Simulation summary

With r2SCAN+U and HSE06, we obtain for Ti4FeMgO10 [Amm2, No. 38] a static dielectric constant ε_0 of 21.8.
Calculations on LaKTe2 [R-3m, No. 166] with r2SCAN and r2SCAN+rVV10 yield a static dielectric constant ε_0 of 11.6.
With r2SCAN, we obtain for orthorhombic ZWP a static dielectric constant ε_0 of 8.8.
Calculations on Dy2SiO4Se [Pbcm, No. 57] with r2SCAN yield a static dielectric constant ε_0 of 18.8.
Calculations on La2SF4 [R-3m] with r2SCAN yield a static dielectric constant ε_0 of 16.2.
Calculations on Bi4AgF13 [I-4, No. 82] with r2SCAN yield a static dielectric constant ε_0 of 30.9.
With r2SCAN and r2SCAN+rVV10, we obtain for AgTbBaTe3 [Cmcm, No. 63] a static dielectric constant ε_0 of 16.0.
With r2SCAN, we obtain for TaZnO3 [P-1, No. 2] a static dielectric constant ε_0 of 26.9.
With r2SCAN, we obtain for SrBa3Sb2O9 [P-1, No. 2] a static dielectric constant ε_0 of 20.5.
Calculations on GaSiSe3 [P-31m] with r2SCAN and r2SCAN+rVV10 yield a static dielectric constant ε_0 of 16.4.
With r2SCAN, we obtain for K2LiAlH6 [R-3m] a static dielectric constant ε_0 of 7.7.
With r2SCAN, we obtain for matlockite-type calcium hydride chloride a static dielectric constant ε_0 of 9.8.
With r2SCAN and HSE06, we obtain for RuSrO4 [I4_1/amd, No. 141] a static dielectric constant ε_0 of 9.2.
Calculations on NiZn2AsO6 [C2/c, No. 15] with r2SCAN+U and HSE06 yield a static dielectric constant ε_0 of 11.5.
Calculations on BaCuCO3F2 [P6_3/m, No. 176] with r2SCAN and HSE06 yield a static dielectric constant ε_0 of 10.2.
Calculations on C6H4Cu2N2S2 [Ama2, No. 40] with r2SCAN and r2SCAN+rVV10 yield a static dielectric constant ε_0 of 5.0.
With r2SCAN, we obtain for post-aragonite strontium carbonate a static dielectric constant ε_0 of 20.0. Experimentally, SrCO3 (Pnma) has a static permittivity of 8.85 (powder, 298 K, dielectric measurement at 200 kHz).
With r2SCAN+rVV10 and HSE06, we obtain for Cs2Mn3Te4 [Ibam] a static dielectric constant ε_0 of 7.9.
With r2SCAN, we obtain for PtS [P42/m] a static dielectric constant ε_0 of 16.6.
With r2SCAN, we obtain for WZnMg2N4 [I-42m, No. 121] a static dielectric constant ε_0 of 10.3.
Calculations on YBiMg2O6 [R3] with r2SCAN yield a static dielectric constant ε_0 of 12.6.
Calculations on RuSbO4 [I4_1md, No. 109] with r2SCAN and HSE06 yield a static dielectric constant ε_0 of 11.4.
With r2SCAN, we obtain for GaPd2Ti2Sb [I-42d, No. 122] a static dielectric constant ε_0 of 27.3.
With r2SCAN, we obtain for Ta4Ir5Sb5 [I-4] a static dielectric constant ε_0 of 22.2.
Calculations on CuYOTe [P4/nmm, No. 129] with r2SCAN yield a static dielectric constant ε_0 of 18.4.
With r2SCAN and r2SCAN+rVV10, we obtain for HgAg2SiSe3S [Cm, No. 8] a static dielectric constant ε_0 of 14.4.
With r2SCAN, we obtain for ErS2 [P2_1/c, No. 14] a static dielectric constant ε_0 of 21.5.
With r2SCAN and r2SCAN+rVV10, we obtain for ordered MgTe0.75Se0.25 [P-4m2, No. 115] a static dielectric constant ε_0 of 7.2.
Calculations on AgTbBaS3 [C2/m, No. 12] with r2SCAN and r2SCAN+rVV10 yield a static dielectric constant ε_0 of 15.6.
With r2SCAN, we obtain for GaCoMnTa [F-43m, No. 216] a static dielectric constant ε_0 of 58.0.
Calculations on SrNiF5 [C2/c] with r2SCAN+U and HSE06 (remark: has imaginary modes) yield a static dielectric constant ε_0 of 5.2.
With r2SCAN, we obtain for ordered BeSn0.5Si0.5As2 [I-4, No. 82] a static dielectric constant ε_0 of 12.1.